## Al4AsSb3 (space group R3m), +3% biaxial strain in the (0001) plane, other dimensions held
PBE0 results
calculated minimum direct energy gap: 1.424 eV

## TaCrN2 (space group P-3m1)
DFT (PBEsol) results
calculated band gap Eg: 0.00 eV

## WMo (space group Cmmm), ε_biax = -2.4% in the (001) plane
DFT (PBE) results
atomic volume: 15.6 Å³ per atom

## perovskite SrTaNO2 (space group I4/mcm), ε_biax = +1.5% in the (100) plane
HSE06+D3(BJ) results
calculated band gap Eg: 2.08 eV
experiment: unstrained SrTaNO2 (perovskite, I4/mcm): optical gap = 2.1 eV (powder, 298 K, diffuse reflectance onset)

## Nb2W2CN (space group P4mm)
DFT (PBEsol) results
atomic volume: 12.5 Å³ per atom

## TiVO4 (space group Cmmm)
PBEsol+U results
maximum local spin moment: 1.028 μB

## KVSe2 (space group R3m)
DFT (PBE) results
density of states within about 0.2 eV of the Fermi energy: 1.063 states/eV per atom
Fermi velocity averaged over the Fermi surface: 0.935 10⁵ m/s
spin polarization near the Fermi level: 100 %
maximum local spin moment: 1.874 μB

## LaTaN2O (space group Fmmm), +2% uniaxial strain along [010]
HSE06@PBE results
calculated minimum direct energy gap: 1.842 eV
experiment: unstrained LaTaN2O (alloy, Imma): band gap = 2.0 eV (optical measurement)

## cadmium dichloride, 2D sheet
DFT (PBEsol) results
EA: 3.94 eV

## ScHfCu2 (space group P4/mmm), +1% strain along [100], no Poisson relaxation
DFT (PBEsol) results
softest optical mode frequency at q = 0 (negative if unstable): 106.9 cm⁻¹

## Ag2InSn (space group Cmmm), +2% (010) biaxial strain, out-of-plane dimension fixed
DFT (PBE) results
remark: doubtful
density of states within about 0.2 eV of the Fermi energy: 0.344 states/eV per atom

## BaAg2Se2 (space group I4/mmm), ε_biax = +2% in the (001) plane
PBE+D4 results
atomic volume: 24.8 Å³ per atom

## Sc2AlGaN4 (space group Cm)
PET-OMat-S (machine-learned potential) results
atomic volume: 10.4 Å³ per atom

## MnP-type NiSi (space group Pnma)
PET-MAD-S 1.6 (machine-learned potential) results
atomic volume: 11.9 Å³ per atom
experiment: volume = 12.10 Å³/atom (diffraction)

## AlB3N4 (space group Pmm2), at 1 GPa
SevenNet-l3i5+D3(BJ) (machine-learned potential) results
remark: doubtful: it relaxed to a cell whose proportions differ from the given one's by over 8%
atomic volume: 11.0 Å³ per atom

## WSiGe (space group P3212)
DFT (PBEsol) results
second-order elastic constant C44: 122.6 GPa
ν (Hill average): 0.244
polycrystalline longitudinal sound velocity: 5.869 km/s
transverse elastic wave velocity in the polycrystal: 3.415 km/s
θD from the mean sound velocity: 466.9 K

## PtNiGeSi (space group Pm)
DFT (PBEsol) results
ΔHf: -0.52 eV/atom

## InAl5N6 (space group P3m1)
HSE06@PBE results
calculated band gap Eg: 2.77 eV

## titanium disulphide (space group P-3m1)
PBE+D3(BJ) results
remark: without LO-TO splitting
highest Γ-point phonon frequency: 383 cm⁻¹

## tellurium (space group P3121)
r2SCAN meta-GGA results
atomic volume: 36.1 Å³ per atom
experiment: volume = 34.00 Å³/atom (diffraction)

## titanium dicarbide (space group P6/mmm), fixed TiB2 cell
SCAN results
density of states within about 0.2 eV of the Fermi energy: 0.396 states/eV per atom
Fermi velocity averaged over the Fermi surface: 6.617 10⁵ m/s

## GaAl2As3 (space group I-4m2)
PBE+D3(BJ) results
effective mass of electrons: 0.09 m0

## gallium sesquiselenide (space group R-3c), at 2 GPa
DFT (PBE) results
DOS at the Fermi level: 0.013 states/eV per atom

## β-trimagnesium diarsenide (space group P-3m1), ε_biax = -2% in the (10-10) plane
DFT (PBEsol) results
hole effective mass mh* harmonically averaged over directions: 0.168 m0
strain-induced change in total energy: 4.928 meV/atom
mean in-plane stress (negative in compression): -1.899 GPa